Computed values

Within DFT (r2SCAN), chalcopyrite GaAgS₂ is found to have an electronic permittivity by r2SCAN of 6.26. Measurements on it find an electronic permittivity of 5.7 (optical reflectivity).
Within DFT (r2SCAN), TiSi₂O₆ [C2/c] is found to have an electronic permittivity by r2SCAN of 3.39.